First-principles data

With MACE-MPA-0 (machine-learned potential), we obtain for Sc2Cr2CSi2 (C2/m) (at 4 GPa) an average volume per atom of 14.0 Å3/atom.

With r2SCAN, we obtain for Ga5Al2As4Bi3 (R3m) an average volume per atom of 26.6 Å3/atom.

Calculations on AuPd4 (Immm) with r2SCAN yield an average volume per atom of 15.4 Å3/atom.

With r2SCAN, we obtain for Al7As4Sb3 (R3) (+2.4% uniaxial strain along [0001]) an average volume per atom of 25.9 Å3/atom.

With HSE06, we obtain for Mo2Al3 (I4/mmm) an average volume per atom of 15.2 Å3/atom.

Calculations on palladium monotelluride (F-43m) with r2SCAN yield an average volume per atom of 26.9 Å3/atom. Measurements on PdTe (P63/mmc) find a volume of 21.17 Å³/atom (diffraction).

Calculations on Y5Mn3Sb8 (R-3m) with MACE-MPA-0 (machine-learned potential) yield an average volume per atom of 27.4 Å3/atom.

With WC, we obtain for SrZn3Ga (I4mm) (+1.5% biaxial strain in the (110) plane) an average volume per atom of 19.2 Å3/atom.

With EAM (force field), we obtain for Fe3PtPd4 (Pmmm) an average volume per atom of 13.6 Å3/atom.

With SevenNet-0 (machine-learned potential), we obtain for SrGa2O4 (Pnma) an average volume per atom of 11.4 Å3/atom. In the lab, SrGa2O4 (P21/c) shows a volume of 14.42 Å³/atom (diffraction).

Calculations on Pt5Ni7 (Pmmm) with MEAM (force field) yield an average volume per atom of 12.7 Å3/atom.

Calculations on NbCu3 (Fm-3m) with SCAN yield an average volume per atom of 13.0 Å3/atom.

Calculations on In3GaAl2PN5 (Cm) with r2SCAN yield an average volume per atom of 14.3 Å3/atom.

With PBEsol, we obtain for r-TiAl2 (-2.4% biaxial strain in the (100) plane) an average volume per atom of 15.1 Å3/atom. Measurements on unstrained TiAl2 (Cmmm) find a volume of 16.09 Å³/atom (diffraction).

With r2SCAN, we obtain for ScVTa2O8 (P2) an average volume per atom of 11.4 Å3/atom.

Calculations on C7H5IO2 (P2_1) (at 3 GPa) with r²SCAN+rVV10+SOC yield an average volume per atom of 10.1 Å3/atom. Measurements on C7H5IO2 (P21) at ambient pressure find a volume of 11.98 Å³/atom (153 K, diffraction).